Computed values

Calculations on elpasolite cesium silver bismuth bromide (pressurized to 4 GPa) with HSE06 yield a calculated VBM–CBM gap of 1.9 eV. In experiments on Cs2AgBiBr6 (cubic double perovskite (elpasolite), Fm-3m) at ambient pressure, the band gap is 2.1 eV (powder, diffuse reflectance UV-vis).
Calculations on trigonal barium disilicide [P$\bar{3}$m1, trigonal] (pressurized to 1 GPa) with HSE03 yield a calculated VBM–CBM gap of 0.0 eV. As measured, BaSi2 (phase not stated) at ambient pressure has a band gap of 1.3 eV (approximate value).
With rVV10, we obtain for orthorhombic LiH$_2$I [Pmmn, orthorhombic] a calculated VBM–CBM gap of 4.0 eV.
Calculations on Ti4Cr4C3N [I4mm] with HISS yield a calculated VBM–CBM gap of 0.0 eV.
Calculations on tetragonal scandium disilicide [I4$_1$/amd, tetragonal] with r2SCAN yield a calculated VBM–CBM gap of 0.0 eV.
Calculations on BeHgGeTe4 [I-4] with PBEsol yield a calculated VBM–CBM gap of 0.0 eV.
With HISS+SOC, we obtain for hexagonal zinc diphosphide [P6$_3$/mmc, hexagonal] a calculated VBM–CBM gap of 0.0 eV. When ZnP2 (β) is measured, the band gap is 1.6 eV (single crystal, direct, forbidden transition, E perpendicular to c, optical absorption).
With HSE06, we obtain for HfSn3S6Se2 [R-3m] a calculated VBM–CBM gap of 1.3 eV.
Calculations on orthorhombic ScInO$_3$ [Imma, orthorhombic] with HSE06 yield a calculated VBM–CBM gap of 3.0 eV.
With r2SCAN, we obtain for ZrTiGe [P-62m] a calculated VBM–CBM gap of 0.0 eV.
Calculations on Ag3NbSe2Te2 [Cmm2] with HSE06 yield a calculated VBM–CBM gap of 1.8 eV.
Calculations on rhombohedral H$_3$OI [R3m, rhombohedral] with r2SCAN+D3(BJ) yield a calculated VBM–CBM gap of 4.5 eV.
Calculations on Cd3PbSn2Se4Te2 [C2] with r2SCAN yield a calculated VBM–CBM gap of 0.1 eV.
With HSE12s, we obtain for tetragonal LuMgNO [P4/mmm, tetragonal] a calculated VBM–CBM gap of 2.3 eV.
Calculations on trigonal SnSi$_2$ [P3m1, trigonal] with N12 yield a calculated VBM–CBM gap of 0.3 eV.
Calculations on rhombohedral Ge$_2$Se$_3$ [R$\bar{3}$m, rhombohedral] with HSE06 yield a calculated VBM–CBM gap of 0.0 eV. Measurements on Ge2Se3 (amorphous) find an optical gap of 1.8 eV.
Calculations on monoclinic CoCa$_3$C$_4$ [C2/m, monoclinic] (ε$_{biax}$ = +0.5% in the (100) plane) with PBEsol+DMFT yield a calculated VBM–CBM gap of 0.0 eV.
Calculations on Mo4CuGa [I422] with PBEsol+SOC yield a calculated VBM–CBM gap of 0.0 eV.
Calculations on rhombohedral HfCu$_2$Br$_6$ [R$\bar{3}$, rhombohedral] with HSE06 yield a calculated VBM–CBM gap of 2.7 eV.
Calculations on Cs2K2Cd4AsP3 [Cm] (at 1 GPa) with HSE06 yield a calculated VBM–CBM gap of 0.9 eV.
With HSE06, we obtain for orthorhombic TiZr$_2$TaN$_4$ [Pmm2, orthorhombic] (in the unit cell of HfZr$_2$TiN$_4$) a calculated VBM–CBM gap of 0.0 eV.
With DD-RSH-CAM, we obtain for monoclinic copper zinc silicon sulfide [Pc, monoclinic] (+2% uniaxial deformation along [100], cell otherwise fixed) a calculated VBM–CBM gap of 3.6 eV. Measurements on unstrained Cu2ZnSiS4 (orthorhombic, wurtzite-derived, Pmn21) find a band gap of 3.04 eV.
With HSE06, we obtain for tetragonal Li$_2$CsTeI [I4mm, tetragonal] a calculated VBM–CBM gap of 3.6 eV.
With PBEsol, we obtain for cubic AlCu$_2$Ru [F$\bar{4}$3m, cubic] a calculated VBM–CBM gap of 0.0 eV.
Calculations on triclinic InHSe [P$\bar{1}$, triclinic] with SCAN+rVV10 yield a calculated VBM–CBM gap of 1.7 eV.
With HSE06@PBE, we obtain for tetragonal Li$_4$K$_4$SeS$_3$ [I4mm, tetragonal] a calculated VBM–CBM gap of 4.1 eV.
Calculations on trigonal YSbO$_2$S [P3m1, trigonal] with r2SCAN+rVV10 yield a calculated VBM–CBM gap of 2.2 eV.
Calculations on monoclinic BiLi$_2$SbS$_4$ [P2/m, monoclinic] with HISS+SOC yield a calculated VBM–CBM gap of 1.5 eV.
Calculations on rhombohedral indium sulfide [R$\bar{3}$m, rhombohedral] with HSE06 yield a calculated VBM–CBM gap of 1.5 eV. Experimentally, In2S3 (beta, tetragonal, I41/amd) has a band gap of 2.0 eV (single crystal, optical absorption).
With r2SCAN, we obtain for cubic Cu$_4$AgNb [F$\bar{4}$3m, cubic] a calculated VBM–CBM gap of 0.0 eV.
With HISS, we obtain for tetragonal PdSc$_2$Mg$_2$ [I4/mmm, tetragonal] a calculated VBM–CBM gap of 0.0 eV.
Calculations on orthorhombic InAgPdPt [Pmmm, orthorhombic] with HSE06 yield a calculated VBM–CBM gap of 0.0 eV.